Simulation summary

Ag1 Al1 S2 (space group P-4m2, no. 115), at 1.5 GPa / BEEF-vdW / computed band-gap energy 1.7 eV [experiment: Ag1 Al1 S2 (I-42d) at ambient pressure: band gap 3.19 eV (single crystal, 300 K, thermoreflectance)]
ordered Al0.5In0.5P0.25As0.25Sb0.5 (space group Cm, no. 8) / MACE-MPA-0 (machine-learned potential) / isotropic aggregate VP 4.247 km/s / aggregate shear-wave velocity VS 2.237 km/s / ΘD (elastic) 243.8 K
InGaAsSb (space group P3m1) / r2SCAN / unit-cell parameter a 4.311 Å / lattice parameter c 7.178 Å / theoretical density 5.479 g cm⁻³ / average nearest-neighbor distance 2.620 Å
Ca1 H6 Ir1 Li1 (space group F-43m, no. 216) / LDA / hole effective mass (harmonic mean over directions) 2.060 mₑ / arithmetic mean of the Voigt and Reuss shear moduli 32.07 GPa / aggregate Young's modulus Y (VRH) 80.26 GPa / stiffness matrix element C11 99.15 GPa / stiffness matrix element C12 31.19 GPa
Cd1 Hg1 Mg1 Te3 (space group Cm, no. 8) / PBEsol / computed direct band gap 0.671 eV
ordered Ga0.2Al0.8As0.8Sb0.2 (space group Imm2, no. 44) / r2SCAN / softest optical mode frequency at q = 0 (negative if unstable) 60.80 cm^-1 / orientation-averaged phonon thermal conductivity at room temperature 35.67 W/(m·K) / average lattice thermal conductivity of the isotopically pure crystal at room temperature 36.22 W/(m·K)
LaPtBr (space group P-3m1) / rev-vdW-DF2 / computed band-gap energy 1.2 eV
Al1 Ga1 In1 Sb3 (space group Pmm2, no. 25) / PET-OMat-S (machine-learned potential) / arithmetic mean of the Voigt and Reuss shear moduli 23.63 GPa / aggregate Young's modulus Y (VRH) 59.93 GPa / VRH Poisson's ratio 0.268 / empirically predicted hardness HV 3.568 GPa / isotropic aggregate VP 3.875 km/s / aggregate shear-wave velocity VS 2.182 km/s
Nb1 P2 Sc1 V2 (space group I4mm, no. 107) / PET-OMAD-S (machine-learned potential) / bulk modulus B 169 GPa
Be1 Mg3 S4 (space group R-3m, no. 166) / r2SCAN / conduction-band effective mass 0.39 mₑ
As1 Ca1 K1 (space group P4/nmm, no. 129) / MS1 / atomic volume 34 A^3/atom
Ag1 Au1 Ca1 Sr1 (space group F-43m, no. 216) / HISS (remark: without LO-TO splitting) / maximum zone-center phonon frequency (no LO-TO splitting) 163 cm^-1
InAuNiSn (space group P3m1) / PBEsol / ΔEf -0.2 eV/atom
Lu3 P2 Se1 (space group Immm, no. 71) / PET-OMat-S (machine-learned potential) / ΔEf -1.7 eV/atom
Au2 Cu1 Nb3 Zn6 (space group Cmmm, no. 65), -1.2% uniaxial strain along [010] / r2SCAN / softest optical mode frequency at q = 0 (negative if unstable) 48.38 cm^-1
Li2 Se2 Sr1 (space group P-3m1, no. 164) / PBEsol+D3(BJ) / conduction-band effective mass 0.61 mₑ
Ag2 Ge2 Sr1 (space group I4/mmm, no. 139), on the lattice of SrNi2Ge2 / SG4 / electronic density of states near the Fermi level (within about 0.2 eV) 0.253 states/eV per atom
Ag1 Au1 Ca2 (space group Amm2, no. 38) / PET-OMAD-S (machine-learned potential) / bulk modulus B 43 GPa
Ga2 Hf1 N2 Ta3 (space group P3m1, no. 156) / SevenNet-0 (machine-learned potential) (remark: doubtful: it relaxed to a cell whose proportions differ from the given one's by over 8%) / arithmetic mean of the Voigt and Reuss shear moduli 53.89 GPa / aggregate Young's modulus Y (VRH) 147.7 GPa / stiffness matrix element C11 248.0 GPa / stiffness matrix element C12 136.8 GPa / stiffness matrix element C13 171.0 GPa / stiffness matrix element C33 270.0 GPa
C2 N3 Nb5 (space group P-6m2, no. 187) / OFR2 / computed band-gap energy 0.0 eV
SrLiSb (space group P-6m2) / PBEsol / hole effective mass (harmonic mean over directions) 0.397 mₑ / arithmetic mean of the Voigt and Reuss shear moduli 24.15 GPa / aggregate Young's modulus Y (VRH) 58.66 GPa / stiffness matrix element C11 80.20 GPa / stiffness matrix element C12 19.60 GPa
Be4 O1 Se3 (space group P-43m, no. 215), -1% uniaxial strain along [110] / TASK / computed band-gap energy 2.8 eV
Sn1 Ti2 Zn1 (space group I4/mmm, no. 139) / PBEsol / product of resistivity and electron mean free path, averaged over directions 11.54 10⁻¹⁶ Ω m² / basal-plane resistivity scaling figure of merit (ρ0λ) 10.37 10⁻¹⁶ Ω m² / ρ0 × λ (∥ c) 14.89 10⁻¹⁶ Ω m² / VRH Poisson's ratio 0.269 / isotropic aggregate VP 5.465 km/s / aggregate shear-wave velocity VS 3.073 km/s
C1 Ge1 Sn8 (space group R3m, no. 160) / MACE-MPA-0 (machine-learned potential) / arithmetic mean of the Voigt and Reuss shear moduli 12.25 GPa / aggregate Young's modulus Y (VRH) 33.48 GPa / stiffness matrix element C11 56.86 GPa / stiffness matrix element C12 33.27 GPa / stiffness matrix element C13 30.35 GPa / stiffness matrix element C33 76.03 GPa